DFT results

| formula | symmetry | theory | remark | result | observed |
|---|---|---|---|---|---|
| ordered Sc3.5In1.5N | No. 65 | Boltzmann equation in r2SCAN | without scattering by electrons; metallic, and in good metals electrons carry most of the heat; the lattice part leaves out scattering by electrons, so may be too high | r2SCAN Boltzmann-transport lattice thermal conductivity anisotropy (highest/lowest direction) at 300 K 2.01; lowest directional κ_L at 300 K (r2SCAN, phonon BTE) 4.28 W/(m K); mean κ_lat at T = 300 K obtained by solving the phonon Boltzmann equation with r2SCAN force constants 7.13 W/(m K); mean phonon thermal conductivity κ_ph at 300 K and 20 nm grain size calculated with the r2SCAN functional 2.72 W/(m K) | - |
| Y3Gd5O12 | No. 24 | Boltzmann equation in r2SCAN | without scattering by spins | r2SCAN Boltzmann-transport lattice thermal conductivity anisotropy (highest/lowest direction) at 300 K 1.04; lowest directional κ_L at 300 K (r2SCAN, phonon BTE) 9.54 W/(m K); κ_l,avg at T = 300 K (r²SCAN) 9.76 W/(m K) | - |
| Th3PtTe2 | No. 12 | Boltzmann equation in r2SCAN+rVV10 | without scattering by electrons; metallic, and in good metals electrons carry most of the heat; the lattice part leaves out scattering by electrons, so may be too high | r2SCAN Boltzmann-transport lattice thermal conductivity anisotropy (highest/lowest direction) at 300 K 1.38; lowest directional κ_L at 300 K (r2SCAN, phonon BTE) 3.70 W/(m K); r²SCAN+rVV10 κ_l,avg at T = 300 K 4.29 W/(m K) | - |
| In3AgSb2Te2 | No. 115 | Boltzmann equation in r2SCAN+rVV10 | without scattering by electrons | r2SCAN Boltzmann-transport lattice thermal conductivity anisotropy (highest/lowest direction) at 300 K 1.58; lowest directional κ_L at 300 K (r2SCAN, phonon BTE) 1.90 W/(m K); mean κ_lat at T = 300 K obtained by solving the phonon Boltzmann equation with r2SCAN force constants 2.64 W/(m K) | - |
| NpHo6O12 | No. 148 | Boltzmann equation in r2SCAN | without scattering by spins | r2SCAN Boltzmann-transport lattice thermal conductivity anisotropy (highest/lowest direction) at 300 K 1.25; lowest directional κ_L at 300 K (r2SCAN, phonon BTE) 4.45 W/(m K); mean κ_lat at T = 300 K obtained by solving the phonon Boltzmann equation with r2SCAN force constants 4.81 W/(m K); mean phonon thermal conductivity κ_ph at 300 K and 50 nm grain size calculated with the r2SCAN functional 2.7 W/(m K) | - |
| Mn3TeO6 (manganese orthotellurate) | No. 148 | Boltzmann equation in r2SCAN | without scattering by spins | r2SCAN Boltzmann-transport lattice thermal conductivity anisotropy (highest/lowest direction) at 300 K 1.20; lowest directional κ_L at 300 K (r2SCAN, phonon BTE) 2.97 W/(m K); mean κ_lat at T = 300 K obtained by solving the phonon Boltzmann equation with r2SCAN force constants 3.36 W/(m K); mean phonon thermal conductivity κ_ph at 300 K and 20 nm grain size calculated with the r2SCAN functional 1.86 W/(m K) | - |
| Hf6ON | No. 148 | Boltzmann equation in r2SCAN | without scattering by electrons; metallic, and in good metals electrons carry most of the heat; the lattice part leaves out scattering by electrons, so may be too high | r2SCAN Boltzmann-transport lattice thermal conductivity anisotropy (highest/lowest direction) at 300 K 1.17; lowest directional κ_L at 300 K (r2SCAN, phonon BTE) 13.11 W/(m K); mean κ_lat at T = 300 K obtained by solving the phonon Boltzmann equation with r2SCAN force constants 13.85 W/(m K); mean phonon thermal conductivity κ_ph at 300 K and 20 nm grain size calculated with the r2SCAN functional 4.49 W/(m K) | - |
| Ag2CrO2 | P-3m1 | Boltzmann equation in r2SCAN | without scattering by electrons or spins; metallic, and in good metals electrons carry most of the heat; the lattice part leaves out scattering by electrons, so may be too high | r2SCAN Boltzmann-transport lattice thermal conductivity anisotropy (highest/lowest direction) at 300 K 4.94; lowest directional κ_L at 300 K (r2SCAN, phonon BTE) 3.80 W/(m K); κ_l,avg at T = 300 K (r²SCAN) 13.76 W/(m K) | - |
| V2GdO4 | No. 141 | Boltzmann equation in r2SCAN | without scattering by electrons or spins | r2SCAN Boltzmann-transport lattice thermal conductivity anisotropy (highest/lowest direction) at 300 K 1.26; lowest directional κ_L at 300 K (r2SCAN, phonon BTE) 6.03 W/(m K); mean κ_lat at T = 300 K obtained by solving the phonon Boltzmann equation with r2SCAN force constants 7.08 W/(m K); mean phonon thermal conductivity κ_ph at 300 K and 50 nm grain size calculated with the r2SCAN functional 4.3 W/(m K) | - |
| Cu2ScSe3 | C2/m | Boltzmann equation in r2SCAN | without scattering by electrons; metallic, and in good metals electrons carry most of the heat; the lattice part leaves out scattering by electrons, so may be too high | r2SCAN Boltzmann-transport lattice thermal conductivity anisotropy (highest/lowest direction) at 300 K 2.11; lowest directional κ_L at 300 K (r2SCAN, phonon BTE) 1.15 W/(m K); κ_l,avg at T = 300 K (r²SCAN) 1.93 W/(m K) | - |
| Gd7Ni2Te2 | Imm2 | Boltzmann equation in r2SCAN | without scattering by electrons or spins; metallic, and in good metals electrons carry most of the heat; the lattice part leaves out scattering by electrons, so may be too high | r2SCAN Boltzmann-transport lattice thermal conductivity anisotropy (highest/lowest direction) at 300 K 1.47; lowest directional κ_L at 300 K (r2SCAN, phonon BTE) 1.30 W/(m K); κ_l,avg at T = 300 K (r²SCAN) 1.53 W/(m K) | - |
| calcite-type scandium borate | No. 167 | Boltzmann equation in r2SCAN | - | r2SCAN Boltzmann-transport lattice thermal conductivity anisotropy (highest/lowest direction) at 300 K 1.07; lowest directional κ_L at 300 K (r2SCAN, phonon BTE) 17.16 W/(m K); mean relative phonon linewidth at 300 K (r2SCAN) 1.1 %; mean κ_lat at T = 300 K obtained by solving the phonon Boltzmann equation with r2SCAN force constants 17.94 W/(m K) | thermal conductivity = 23 W/(m K) (along c, 300 K, absolute steady-state longitudinal heat flow) |
| SnIn5Sb3Te | No. 1 | Boltzmann equation in r2SCAN | without scattering by electrons | r2SCAN Boltzmann-transport lattice thermal conductivity anisotropy (highest/lowest direction) at 300 K 1.03; lowest directional κ_L at 300 K (r2SCAN, phonon BTE) 5.81 W/(m K); κ_l,avg at T = 300 K (r²SCAN) 5.9 W/(m K) | - |
| InTiZrN | No. 164 | Boltzmann equation in r2SCAN | without scattering by electrons; metallic, and in good metals electrons carry most of the heat; the lattice part leaves out scattering by electrons, so may be too high | r2SCAN Boltzmann-transport lattice thermal conductivity anisotropy (highest/lowest direction) at 300 K 2.76; lowest directional κ_L at 300 K (r2SCAN, phonon BTE) 6.40 W/(m K); κ_l,avg at T = 300 K (r²SCAN) 13.94 W/(m K) | - |
| Y6IrO12 | R-3 | Boltzmann equation in r2SCAN | without scattering by spins | r2SCAN Boltzmann-transport lattice thermal conductivity anisotropy (highest/lowest direction) at 300 K 1.26; lowest directional κ_L at 300 K (r2SCAN, phonon BTE) 5.06 W/(m K); κ_l,avg at T = 300 K (r²SCAN) 5.49 W/(m K) | - |
| Ag2FeSnS4 | I-4 | Boltzmann equation in r2SCAN | without scattering by spins | r2SCAN Boltzmann-transport lattice thermal conductivity anisotropy (highest/lowest direction) at 300 K 1.01; lowest directional κ_L at 300 K (r2SCAN, phonon BTE) 1.02 W/(m K); mean κ_lat at T = 300 K obtained by solving the phonon Boltzmann equation with r2SCAN force constants 1.02 W/(m K) | - |
| ilmenite nickel(II) titanate | - | Boltzmann equation in r2SCAN | without scattering by spins | r2SCAN Boltzmann-transport lattice thermal conductivity anisotropy (highest/lowest direction) at 300 K 1.06; lowest directional κ_L at 300 K (r2SCAN, phonon BTE) 11.08 W/(m K); κ_l,avg at T = 300 K (r²SCAN) 11.31 W/(m K) | - |
| chalcopyrite copper aluminum telluride | - | Boltzmann equation in r2SCAN | - | r2SCAN Boltzmann-transport lattice thermal conductivity anisotropy (highest/lowest direction) at 300 K 1.01; lowest directional κ_L at 300 K (r2SCAN, phonon BTE) 9.76 W/(m K); mean relative phonon linewidth at 300 K (r2SCAN) 1.1 %; mean κ_lat at T = 300 K obtained by solving the phonon Boltzmann equation with r2SCAN force constants 9.85 W/(m K) | thermal conductivity = 0.032 W/(cm K) (chalcopyrite) |